r2SCAN+D3(BJ) predicts that cubic perovskite BaSnO₃ (at a pressure of 20 GPa) has a calculated smallest direct gap of 3.452 eV. In the lab, BaSnO3 (cubic perovskite, Pm-3m) at ambient pressure shows a smallest direct gap of 3.1 eV (single crystal, optical transmission).